First-principles data

1. GaVO2Se2 (space group P-6m2): DFT-LDA calculated band gap 0.0 eV
2. monoclinic ZrO2 (space group P21/c), +1% biaxial strain in the (001) plane: GGA-PBE calculated band gap 3.5 eV [expt.: unstrained ZrO2 (P21/c): band gap = 5.5 eV]
3. CuPt-ordered InGaP2 (space group R3m): r2SCAN meta-GGA calculated band gap 1.1 eV [expt.: band gap = 1.85 eV (CuPt-ordered, 298 K, ordered alloy, smallest gap observed)]
4. GaAlN2 (space group R3m, No. 160): GGA-PBEsol calculated band gap 2.7 eV
5. LaCuOS (space group P4/nmm), +3% uniaxial strain along [110], other dimensions held: HSEsol calculated band gap 2.8 eV [expt.: unstrained LaCuOS (ZrCuSiAs type, P4/nmm): band gap = 3.1 eV]
6. NbRu2Al (space group P4/mmm, No. 123), +2.4% uniaxial strain along [100]: GGA-PBE calculated band gap 0.0 eV
7. Sc2Ga2Al3N7 (space group Cm, No. 8), -3.6% biaxial strain in the (001) plane: HSE06 hybrid DFT calculated band gap 3.3 eV
8. Rb2LiRhBr6 (space group P-3m1, No. 164), on the lattice of Rb2LiRhCl6: HSE06@PBE calculated band gap 2.6 eV
9. ScPb2TaO6 (space group Pmm2, No. 25): HSE06 hybrid DFT calculated band gap 3.5 eV
10. MoSSe, sheet, +1.6% uniaxial strain in its plane, at right angles to a shortest lattice vector, other dimensions held: HSE06@PBE calculated band gap 2.2 eV
11. ZrPtS4 (space group P2/m, No. 10), +4.5% shear strain between [010] and [001]: HSE06@PBE (remark: doubtful: the step to a band edge, which was taken from another method's bands, may not hold here) calculated band gap 1.1 eV
12. AgCu2Ni (space group F-43m), on the lattice of AgCu2Al: DFT-LDA calculated band gap 0.0 eV
13. InN (space group F-43m): GGA-PBE calculated band gap 0.0 eV [expt.: band gap = 0.61 eV (zincblende, direct)]
14. SrCaAsBr (space group Pmm2), on the lattice of SrCaAsI: PBE0 calculated band gap 1.9 eV
15. CoCdSi2As2 (space group R3m): GGA-PBEsol calculated band gap 0.0 eV
16. VNbCN (space group P3m1, No. 156), -1.5% biaxial strain in the (0001) plane: DFT-LDA calculated band gap 0.0 eV
17. α-PbO2-type TiO2, -0.5% biaxial strain in the (001) plane: GGA-PBEsol calculated band gap 2.6 eV [expt.: TiO2 (Pbcn): band gap = 3.18 eV (powder, nanostructure, valence-loss EELS and UV-VIS diffuse reflectance)]
18. InGa3As2Sb2 (space group P3m1, No. 156), +2.4% biaxial strain in the (0001) plane: AM05 calculated band gap 0.0 eV
19. InSe (space group I4/mcm, No. 140): r2SCAN meta-GGA calculated band gap 0.2 eV [expt.: InSe (phase not stated): band gap = 1.2 eV]
20. FeIn2 (space group Fmmm): GGA-PBEsol calculated band gap 0.0 eV
21. AgCrSSe (space group R3m, No. 160), +1% uniaxial strain along [0001]: DFT-LDA calculated band gap 0.3 eV
22. MnHg2Sn2 (space group Fmmm, No. 69): vdW-DF-C09 calculated band gap 0.0 eV
23. PbGeBr4 (space group C2/m, No. 12): PBE0@PBE calculated band gap 3.9 eV
24. NaInClI (space group R3m, No. 160), at 2 GPa: GGA-PBE calculated band gap 2.1 eV
25. Sr2BiTaO6 (space group I4/m, No. 87): HSEsol calculated band gap 3.7 eV
26. antifluorite Rb2S (space group Fm-3m, No. 225): r2SCAN+D3(BJ) calculated band gap 2.4 eV
27. Cd2SnSiN4 (space group Pc): GGA-PBEsol calculated band gap 0.6 eV
28. InGaSc2N4 (space group P3m1), P3m1 order with 20% unlike pairs: HSE06 hybrid DFT calculated band gap 2.6 eV
29. Ba2TiPbO6 (space group Fm-3m, No. 225): GGA-PBEsol calculated band gap 1.6 eV
30. In2GaAlO6 (space group R3), at 2.5 GPa: PBE0 calculated band gap 4.4 eV
31. high-temperature clinoenstatite (MgSiO3) (space group C2/c, No. 15), +0.5% biaxial strain in the (010) plane: HSE06@PBE calculated band gap 6.4 eV [expt.: unstrained MgSiO3 (enstatite, Pbca): band gap = 8.8 eV (300 K, normal-incidence specular reflectance)]
32. CdAg2Sn (space group F-43m, No. 216): GGA-PBEsol calculated band gap 0.0 eV